{"formula": "tetragonal FeCo2Ni", "sg": "#123", "case": "Ni-site Zn (Zn_Ni), 25% Zn", "xc": "PW91", "density of states within about 0.4 eV of the Fermi level [states/eV per atom]": 0.922, "spin polarisation near the Fermi level [%]": -49.83, "net spin moment of the cell [μB]": 24.64, "largest spin moment on one atom [μB]": 2.668}
{"formula": "InGa3N4", "sg": "Pm", "case": "Si substituting for Ga (site 3 of 3), 16.7% Si", "experiment": "InGa3N4 (alloy, P63mc): band gap 2.55 eV (film, 105 nm, 295 K, optical transmission)", "xc": "PBEsol", "computed widest gap near the Fermi level [eV]": 1.010, "computed gap between filled and empty levels [eV]": 0.000}
{"formula": "monoclinic NbWSi4", "sg": "#12", "case": "neutral W-on-Nb antisite (W_Nb), 36-atom cell", "xc": "PBE", "density of states within about 0.4 eV of the Fermi level [states/eV per atom]": 0.262}
{"formula": "rock-salt CsF", "sg": "Fm-3m", "case": "(110) surface, 17.1 Å film", "xc": "PBE+D3", "ionization energy [eV]": 4.51}
{"formula": "B2 CoFe", "sg": "#221", "case": "(1 1 0) facet, 7.9 Å film", "xc": "PBE", "work function [eV]": 4.87}
{"formula": "orthorhombic GeSc2Se2Te2", "sg": "#44", "case": "(0 1 0) facet, 8.5 Å film", "xc": "PBEsol", "ionization energy [eV]": 4.77}
{"formula": "orthorhombic ordered In0.5Al0.5P0.75As0.25", "sg": "#25", "xc": "r2SCAN", "lattice constant a [Å]": 4.058, "lattice constant b [Å]": 8.093, "lattice constant c [Å]": 5.740}
{"formula": "MnP-type palladium monogermanide", "case": "(0 1 0) facet, 3.5 Å film", "xc": "PBEsol", "work function [eV]": 4.79}
{"formula": "cadmium(II) telluride", "case": "(1 1 0) facet, 11.5 Å film", "experiment": "ionisation energy 5.78 eV ((110) face, photothreshold)", "xc": "PBE+D3", "ionization energy [eV]": 5.22}
{"formula": "cubic Ba2TiSnO6", "sg": "#225", "xc": "RPBE", "computed band gap [eV]": 2.93}
{"formula": "Ti5Ge3", "sg": "P63/mcm", "xc": "PBEsol", "density of states within about 0.4 eV of the Fermi level [states/eV per atom]": 0.727}
{"formula": "orthorhombic TaNb2WO8", "sg": "#35", "xc": "PBE", "density of states within about 0.4 eV of the Fermi level [states/eV per atom]": 0.405}
{"formula": "rhombohedral ordered PbS0.2Se0.4Te0.4", "sg": "#160", "xc": "HSE03", "computed band gap [eV]": 0.65}
{"formula": "TaNbC2", "sg": "P4/mmm", "xc": "MACE-MPA-0 (machine-learned potential)", "shear modulus (Hill average) [GPa]": 199.2, "Young's modulus (Hill average) [GPa]": 504.9, "elastic constant C11 [GPa]": 617.5, "elastic constant C12 [GPa]": 288.1, "elastic constant C13 [GPa]": 185.2, "elastic constant C33 [GPa]": 707.6}
{"formula": "trigonal Zr3CN2", "sg": "#164", "xc": "PBEsol", "lowest optical phonon at the zone centre (negative if imaginary) [cm⁻¹]": 141.7}
{"formula": "orthorhombic ThPd", "sg": "#62", "case": "(0 0 1) facet, 8.7 Å film", "xc": "PBEsol", "remark": "doubtful", "density of states within about 0.2 eV of the Fermi level [states/eV per atom]": 1.114}
{"formula": "rhombohedral ScGa2AlO6", "sg": "#146", "case": "Ga-site In (In_Ga) (site 2 of 2), 1 in 8", "xc": "PBEsol", "substitution energy [eV]": 1.23}
{"formula": "monoclinic BiSb3Te6", "sg": "#8", "case": "Sb-site Cd (Cd_Sb) (site 3 of 3), 1 in 9", "xc": "PBE+D3(BJ)", "lattice constant a [Å]": 7.412, "lattice constant b [Å]": 4.287, "lattice constant c [Å]": 20.08, "mean distance from the doped site to its 6 nearest neighbours [Å]": 3.049, "change in volume per atom [%]": -1.277}
{"formula": "tetragonal CoPdGe", "sg": "#129", "xc": "r2SCAN", "magnetic moment [μB per atom]": 0.28}
{"formula": "orthorhombic CrCS", "sg": "#31", "case": "(1 0 0) facet, 4.3 Å film", "xc": "SevenNet-l3i5 (machine-learned potential)", "surface energy [J/m²]": 0.81}
{"formula": "monoclinic Na4RuIrO6", "sg": "#5", "xc": "PBEsol", "magnetic moment [μB per atom]": 0.25}
{"formula": "orthorhombic MnFeNi2", "sg": "#47", "case": "(1 1 0) facet, 8.3 Å film", "xc": "optB88-vdW", "density of states within about 0.2 eV of the Fermi level [states/eV per atom]": 0.754, "spin polarisation near the Fermi level [%]": -48.63, "largest spin moment on one atom [μB]": 3.872}
{"formula": "cubic lithia", "sg": "#225", "case": "neutral Li vacancy defect (Vac_Li), 48-atom cell, Li-rich", "xc": "SevenNet-l3i5+D3(BJ) (machine-learned potential)", "formation energy [eV]": 3.39}
{"formula": "zinc-blende magnesium telluride", "xc": "PBEsol", "mean electronic relative permittivity": 5.637, "long-wavelength refractive index (mean over directions)": 2.374, "birefringence (extraordinary less ordinary index)": 0.000}